Calculations on a missing O atom ($\mathrm{v_{O}}$) in BaMgC$_2$O$_6$ (space group R-3, #148) with r2SCAN with HSE06 band edges yield a number of singly occupied orbitals in the +2 charge state of 0.00, a number of singly occupied orbitals in the +1 charge state of 1, a number of singly occupied orbitals in the 0 charge state of 0.00 and a number of singly occupied orbitals in the -1 charge state of 1.
With DFT (r2SCAN), we obtain for a dilute Mo dopant in ZrSi$_2$ (zirconium silicide) (space group Cmcm, #63) (remark: it replaces Zr) a solution enthalpy at the solid solubility limit of 1.72 eV and a ΔV of -7.8 Å³ per solute atom.
With DFT (r2SCAN), we obtain for the (20-1) facet of CoV$_2$Se$_4$ (cobalt vanadium selenide) (space group C2/m, #12) (Se-terminated, with VSe beneath) an isotropic part of the surface stress tensor (positive for tension) of 1.1 N/m.
Calculations on antisite Ti on the Si sublattice ($\mathrm{Ti_{Si}}$) in fresnoite (TiBa$_2$Si$_2$O$_8$) with r2SCAN with HSE06 band edges (remark: further charges may be stable) yield an ε(+/0) − E$_v$ of 0.99 eV, an E$_c$ − ε(+/0) of 4.86 eV, an ε(0/-) − E$_v$ of 5.13 eV and an E$_c$ − ε(0/-) of 0.72 eV.
With DFT (r2SCAN), we obtain for the (111) facet of Sr$_5$Mo$_2$N$_7$ (strontium molybdenum nitride) (space group P-1, #2) (Sr-terminated, with Sr and N beneath) (remark: The ionisation energy lies outside the usual range, so it may be wrong) a surface energy σ of 0.79 J m⁻².
Calculations on the (010) surface of AgInTeSe (space group Cc) (ending in InTeSe over Ag) with r2SCAN+rVV10 yield an outward relaxation of surface Se atoms relative to the slab center of 0.40 Å, an outward relaxation of surface Te atoms relative to the slab center of 0.05 Å and an outward relaxation of surface In atoms relative to the slab center of -0.66 Å.
With r2SCAN+rVV10 with HSE06 band edges, we obtain for F on Se's site in Ag2CdSnSe3S (space group Cm) (site 4b at 0.12 0.24 0.74, in the growth that favours it most) (remark: further charges may be stable) a defect formation energy E^f for a mid-gap Fermi level of 1.10 eV.
Calculations on MnPS$_3$ (space group P-31m, #162) with r2SCAN+rVV10 yield a layer thickness z$_{max}$ − z$_{min}$ from atomic coordinates of 3.24 Å, a strain ε of the layer when freed from the bulk of 0.0 %, a bulk interlayer spacing of 6.50 Å and a closest interlayer contact distance of 3.81 Å.
With hybrid DFT (HSE06), we obtain for a pair made of an In dopant on a Sn site and a Na dopant on a Sn site ($\mathrm{In_{Sn}}$–$\mathrm{Na_{Sn}}$) in α-SnO (space group P4/nmm, #129) a complex binding energy (positive if bound) for p-type limit, E$_F$ = E$_v$ of 0.12 eV, a complex binding energy (positive if bound) for E$_F$ = E$_v$ + E$_g$/2 of -0.08 eV, a complex binding energy (positive if bound) for n-type limit, E$_F$ = E$_c$ of -0.08 eV and a complex binding energy (positive if bound) for neutral pair from neutral constituents of 0.12 eV.
With r2SCAN with HSE06 band edges, we obtain for F on S's site in Cu6Zn3As4S12 (space group R3) (site 9b at 0.11 0.36 0.74, in the growth that favours it most) (remark: further charges may be stable) a defect formation energy E^f for a mid-gap Fermi level of 1.07 eV.
Calculations on the (110) facet of stannite ZnCu$_2$SiTe$_4$ (space group I-42m, #121) (Cu$_2$Te$_2$-terminated, with ZnSiTe$_2$ beneath, from the bulk band edges) with r2SCAN+rVV10 yield an electron affinity χ of 4.74 eV.
With DFT (r2SCAN), we obtain for the (110) facet of Sc$_2$Sb (scandium antimonide) (space group P4/nmm, #129) (terminated by a half-occupied layer of Sc, with ScSb beneath) a surface energy σ of 1.11 J m⁻².
With DFT (r2SCAN), we obtain for a configurationally random alloy of Cu$_2$Hg$_{0.5}$Mn$_{0.5}$SiSe$_4$ (space group Pmn2$_1$, #31) a mean magnitude of m$_s$(Mn) inside atomic spheres of 4.28 μB.
With hybrid DFT (HSE06), we obtain for F on S's site in Ag2CdSiS4 (space group Pmn21) (site 2a at 0 0.39 0.87) an ε(+/-) − E$_v$ of 1.75 eV and an E$_c$ − ε(+/-) of 0.45 eV.
Calculations on the (110) facet of Ba-Mg compound Ba$_5$Mg$_2$ (space group Ibam, #72) (terminated by a half-occupied layer of Ba, with Mg beneath) with DFT (r2SCAN) yield an E$_{vac}$ − E$_F$ of 2.54 eV.
Calculations on Al on Zr's site next to Mg on Zr's site in monoclinic ZrO2 (space group P21/c) with DFT (r2SCAN) (remark: the host may rearrange around Al_Zr–Mg_Zr(0); the host may rearrange around Al_Zr–Mg_Zr(-1)) yield an ε(0/-) − E$_v$ of 0.25 eV.
With r2SCAN+rVV10, we obtain for a single C ↔ O site swap in C$_6$H$_8$CoO$_4$ (space group C2/c, #15) (charge: 0) (remark: ends as another defect, in which an exchanged atom lies far from the site that it was given) a close anti-site pair energy of 3.59 eV.
With DFT (r2SCAN), we obtain for a neutral missing N atom ($\mathrm{v_{N}}$) in ScTi$_2$N$_2$ (scandium titanium nitride) (space group Immm, #71) (N-rich) a formation energy of 4.63 eV.
Calculations on the (110) facet of antifluorite K$_2$Te (terminated by a half-occupied layer of K$_2$Te, with K$_2$Te beneath, from the bulk band edges) with r2SCAN+rVV10 yield an electron affinity χ of 1.80 eV.
Calculations on O vacancy in wurtzite ZnO (space group P63mc) (in the growth that favours it most) with r2SCAN with HSE06 band edges (remark: further charges may be stable) yield a formation energy in the +2 charge state with the Fermi level at the valence band maximum of -2.23 eV, a formation energy in the +1 charge state with the Fermi level at the valence band maximum of -0.45 eV and a formation energy in the 0 charge state with the Fermi level at the valence band maximum of 0.77 eV.
With r2SCAN with HSE06 band edges, we obtain for the H interstitial ($\mathrm{H_{i}}$) in Au$_3$SnP$_7$ (gold tin phosphide) (space group P2$_1$/m, #11) (at the chemical potential limit most favorable to the defect) a formation energy in the +1 charge state with the Fermi level at the valence band maximum of 1.30 eV, a formation energy in the 0 charge state with the Fermi level at the valence band maximum of 1.76 eV and a formation energy in the -1 charge state with the Fermi level at the valence band maximum of 2.23 eV.
With hybrid DFT (HSE06), we obtain for the (110) facet of N$_3$H$_{12}$Ga$_2$P$_3$O$_{12}$ (space group C2/c, #15) (HO-terminated, with HO and N$_2$H$_2$P beneath, from the bulk band edges) an electron affinity χ of 1.29 eV.
Calculations on TmCuAs$_2$ (thulium copper arsenide) (space group P4/nmm, #129) with DFT (r2SCAN) yield an atomic volume of 18.1 Å^3/atom. Experimentally, TmCuAs2 (P4/nmm) has a volume of 18.15 Å³/atom (295 K, diffraction).
Calculations on the (100) facet of BaCuScS$_3$ (barium copper scandium sulfide) (space group Cmcm, #63) (BaCuScS$_3$-terminated, with BaCuScS$_3$ beneath) with DFT (r2SCAN) yield an isotropic part of the surface stress tensor (positive for tension) of 0.5 N/m.
Calculations on Dy substituting for Cu in Cu2Ga2SeS3 (space group C2) with r2SCAN with HSE06 band edges (remark: further charges may be stable; 4f levels left out) yield an ε(2+/0) − E$_v$ of 1.34 eV and an E$_c$ − ε(2+/0) of 0.60 eV.
Calculations on O on Te's site in InGeTe3 (space group R-3) (in the growth that favours it most) with r2SCAN+rVV10 with HSE06 band edges yield a formation energy in the +2 charge state with the Fermi level at the valence band maximum of 2.42 eV, a formation energy in the 0 charge state with the Fermi level at the valence band maximum of 1.56 eV, a formation energy in the -1 charge state with the Fermi level at the valence band maximum of 2.94 eV and a formation energy in the -2 charge state with the Fermi level at the valence band maximum of 3.82 eV.
Calculations on the (100) facet of Nd$_2$CdGe$_2$ (neodymium cadmium germanide) (space group P4/mbm, #127) (Cd-terminated, with Ge beneath) with DFT (r2SCAN) yield an E$_{vac}$ − E$_F$ of 4.07 eV.
Calculations on the (10-11) facet of ScRh$_3$Si$_7$ (scandium rhodium silicide) (space group R-3c, #167) (RhSi-terminated, with Sc beneath and, on the other side, Si-terminated, with Si, RhSi and Si beneath) with DFT (r2SCAN) yield an average surface formation energy of 1.64 J m⁻² and an isotropic part of the mean tensile surface stress of 1.4 N/m.
Calculations on a F dopant on an O site ($\mathrm{F_{O}}$) in Al$_2$Ga$_2$As$_2$O$_9$ (space group Pbam, #55) (2c site (0, 0.5, 0), most favorable growth conditions for this defect) with r2SCAN with HSE06 band edges yield a formation energy in the +1 charge state with the Fermi level at the valence band maximum of -1.65 eV, a formation energy in the 0 charge state with the Fermi level at the valence band maximum of 2.38 eV and a formation energy in the -1 charge state with the Fermi level at the valence band maximum of 5.86 eV.
With hybrid DFT (HSE06), we obtain for the (001) surface of ZnC4N6 (space group Pnma) (ending in N (out of C2N) over 2 C (out of C2N) and N, from the bulk band edges) an electron affinity χ of 1.67 eV.
Calculations on a pair made of a Sr dopant on a Hf site and the H interstitial ($\mathrm{Sr_{Hf}}$–$\mathrm{H_{i}}$) in HfZrO$_4$ (hafnium zirconium oxide) (space group Pc, #7) (alloy in an ordered configuration) with DFT (r2SCAN) (remark: the host may rearrange around Sr_Hf–H_i(+1)) yield an ε(+/-) − E$_v$ of 0.27 eV.
With r2SCAN+rVV10 with HSE06 band edges, we obtain for a Sb dopant on a Sn site ($\mathrm{Sb_{Sn}}$) in chalcopyrite SnCdAs$_2$ an ε(+/0) − E$_v$ of 0.27 eV and an E$_c$ − ε(+/0) of 0.00 eV.